EAM (force field) predicts that Fe5Pt6Co in Cmmm (pressurized to 5 GPa) has a volume per atom of 13 Å³ per atom. DFT-r2SCAN predicts that VO2 in Cmcm (+1.5% equibiaxial strain in (001)) has a volume per atom of 12 Å³ per atom. Experiment gives unstrained VO2 (P21/c) a volume of 9.79 Å³/atom (diffraction). DFT-r2SCAN predicts that In2Cu3Pd2 in C2/m has a volume per atom of 15 Å³ per atom. DFT-r2SCAN predicts that Ti5Ni2RhRu2 in R-3m has a volume per atom of 14 Å³ per atom. DFT-PBEsol predicts that HgPb3Te4 in P4/mmm (pressurized to 4 GPa) has a volume per atom of 30 Å³ per atom. DFT-r2SCAN predicts that ZnAuCa in Pnma has a volume per atom of 21 Å³ per atom. DFT-r2SCAN predicts that Al7InN2P6 in Pmm2 has a volume per atom of 18 Å³ per atom. DFT-r2SCAN gives MnLaSiN in P4/nmm (-2.4% uniaxial deformation along [001]) (remark: doubtful) a volume per atom of 16 Å³ per atom. DFT-PBEsol gives Ge5Si5C2 in Cm (+0.8% uniaxial deformation along [010]) a volume per atom of 18 Å³ per atom. DFT-r2SCAN gives CuCo7 in Imm2 a volume per atom of 11 Å³ per atom. AM05 predicts that AgCr2S4 in Fd-3m (parallel magnetic moments) has a volume per atom of 18 Å³ per atom. DFT-r2SCAN gives Cd2GeSe4 in Aem2 a volume per atom of 27 Å³ per atom. WC predicts that CoPbNaH6 in F-43m has a volume per atom of 10 Å³ per atom. SCAN+rVV10 predicts that tetragonal HfSrO3 has a volume per atom of 13 Å³ per atom. DFT-PBEsol predicts that Mn3Zr2Hf in P-3m1 (spin polarization neglected) has a volume per atom of 15 Å³ per atom. DFT-PBEsol gives AgAuSi4P4 in P2/c a volume per atom of 20 Å³ per atom. PET-OMat-S (machine-learned potential) predicts that Pt3Ni in P4/mmm (remark: not the ground state) has a volume per atom of 14 Å³ per atom. MACE-MPA-0 (machine-learned potential) predicts that PbGe2SSe2 in Imm2 has a volume per atom of 25 Å³ per atom. SevenNet-l3i5 (machine-learned potential) gives PdMn3Ti4 in P4/mmm (-1.6% uniaxial deformation along [110]) a volume per atom of 14 Å³ per atom. DFT-HSE06 predicts that zircon-type VScO4 in I41/amd (-1.5% equibiaxial strain in (110)) has a volume per atom of 12 Å³ per atom. Measurements on unstrained VScO4 (I41/amd) find a volume of 11.79 Å³/atom (296 K, diffraction). PET-OMAD-S (machine-learned potential) gives Pb7SSe5Te in R3m a volume per atom of 29 Å³ per atom. DFT-r2SCAN gives GaNaCl3Br in P1 a volume per atom of 30 Å³ per atom. MACE-MPA-0 (machine-learned potential) predicts that Nb4Ag in Fmmm has a volume per atom of 18 Å³ per atom. DFT-PBEsol predicts that RuLaN2 in P3121 has a volume per atom of 15 Å³ per atom. DFT-PBEsol predicts that Sn2Zn2Sr3 in Immm has a volume per atom of 30 Å³ per atom. DFT-r2SCAN gives ZnPt6Re in P4/mmm a volume per atom of 15 Å³ per atom. DFT-HSE06 gives YBO2Se in Cmc21 (-1.2% uniaxial deformation along [010]) a volume per atom of 19 Å³ per atom. MACE-MPA-0 (machine-learned potential) predicts that RhMoTi2 in Fm-3m has a volume per atom of 15 Å³ per atom. WC gives Ti4Si3Ge in P2/m (+3% uniaxial deformation along [100]) a volume per atom of 15 Å³ per atom. WC gives MgGeN2 in R-3m (+0.5% uniaxial deformation along [1-100]) a volume per atom of 10 Å³ per atom. DFT-PBEsol gives Cd3Hg4Se2Te5 in R3m a volume per atom of 33 Å³ per atom. GFN1-xTB (tight binding) predicts that β-Si3N4 in P63/m (-2.4% uniaxial strain along [0001]) has a volume per atom of 11 Å³ per atom. In the lab, unstrained Si3N4 (P63/m) shows a volume of 10.42 Å³/atom (diffraction).